DFT results

We ran AM05 on double perovskite strontium aluminum tantalate (Fm-3m) (-2% uniaxial strain parallel to [110]) and found that its calculated band-gap energy is 3.51 eV.
We ran GGA-PBEsol on VZr8 (I4/mmm) (biaxially strained by -3% in the (001) plane) and found that its calculated band-gap energy is 0.00 eV.
We ran r2SCAN+D4 on C10H9NO2 (P21) (P = 2 GPa) and found that its calculated band-gap energy is 2.86 eV.
When B6As5Sb (Pm) (biaxially strained by -2% in the (100) plane) is calculated with GGA-PBEsol, the calculated band-gap energy is 0.56 eV.
When Ag2MgZrSeS3 (Pm) is calculated with LDA (VWN), the calculated band-gap energy is 0.84 eV.
When InBAs2 (P3m1) is calculated with SOGGA11, the calculated band-gap energy is 0.00 eV.
Measurements on unstrained V2O3 (phase not stated) find a band gap of 0.6 eV (approximate, insulating phase below about 150 K). When karelianite (vanadium sesquioxide) (biaxially strained by -1% in the (11-20) plane) is calculated with MS-B86bl, the calculated band-gap energy is 0.00 eV.
We ran optB88-vdW on Cu4Ni2PtCo (I4mm) and found that its calculated band-gap energy is 0.00 eV.
We ran r2SCANh on EuFCl (P4/nmm) (-1% uniaxial strain along [001]) and found that its calculated band-gap energy is 1.83 eV.
When Ti3Co2Ni (C2/c) is calculated with TASK, the calculated band-gap energy is 0.00 eV.
We ran HSE12s on C17H10N5O8Te4 (P-1) and found that its calculated band-gap energy is 0.97 eV.
When In3Sc2Hf3 (Immm) is calculated with HSE03, the calculated band-gap energy is 0.00 eV.
We ran RS-DDH on NO2 (P-1) (at 6 GPa) and found that its calculated band-gap energy is 5.49 eV.
When B3AlP3As (Pmm2) is calculated with TASK, the calculated band-gap energy is 0.37 eV.
We ran GW (G0W0@PBE) on AlBN2 (P3m1) (biaxially strained by -0.75% in the (0001) plane) and found that its calculated band-gap energy is 5.47 eV.
We ran HSE06 hybrid DFT on GaAlRu4La4 (C2) (biaxially strained by +2.4% in the (100) plane) and found that its calculated band-gap energy is 0.00 eV.
We ran HSE06 hybrid DFT on Cu2Al4AsPSe4 (C222) and found that its calculated band-gap energy is 1.95 eV.
We ran DFT-LDA on Sn3Pd2Ni6Sb (Pmm2) (+1% strain along the [001] axis, no transverse cell relaxation) and found that its calculated band-gap energy is 0.00 eV.
When Ti2PtNiSi2 (R3m) is calculated with WC, the calculated band-gap energy is 0.89 eV.
When PdPt3Si4 (Cm) is calculated with HISS, the calculated band-gap energy is 0.00 eV.
We ran HSE06 hybrid DFT on Cd2Pd4Mg3 (P-3m1) and found that its calculated band-gap energy is 0.00 eV.
When HgCdSe2 (P4/mmm) (P = 1.5 GPa) is calculated with HSE06 hybrid DFT, the calculated band-gap energy is 0.00 eV.
When C4H6I2N2Zn (Cmcm) (at 4 GPa) is calculated with DFT-LDA, the calculated band-gap energy is 3.25 eV.
When unstrained Ag3PS4 (Pmn21) is measured, the optical gap is 2.43 eV (at room temperature, by diffuse reflectance). When silver thiophosphate (Ag3PS4) (I-42m) (biaxially strained by -2% in the (001) plane) is calculated with evGW@r2SCAN, the calculated band-gap energy is 2.41 eV.
We ran r2SCAN meta-GGA on MgZnBiSbN4 (Pc) (+2% biaxial strain in the (001) plane, other dimensions held) and found that its calculated band-gap energy is 1.22 eV.
When SnCs2Cl4I2 (I4/mmm) is calculated with DFT-LDA, the calculated band-gap energy is 1.13 eV.
We ran HSE06 hybrid DFT on triiron boride (Fe3B) (Pnma) (biaxially strained by +2% in the (010) plane, cell otherwise fixed) and found that its calculated band-gap energy is 0.00 eV.
When Al12NiCu (R-3) (-0.5% uniaxial strain parallel to [11-20]) is calculated with GGA-PBEsol, the calculated band-gap energy is 0.00 eV.
When Sc4AgNi2Li (R-3m) is calculated with HSE06 hybrid DFT, the calculated band-gap energy is 0.00 eV.
When Na6Bi2SC4O16 (Fd-3) is calculated with HSE06 hybrid DFT, the calculated band-gap energy is 0.00 eV.
When C10H10Br2O2 (Cc) is calculated with DFT-LDA, the calculated band-gap energy is 1.45 eV.
We ran WC on iridium diboride (IrB2) (Pmmn) and found that its calculated band-gap energy is 0.00 eV.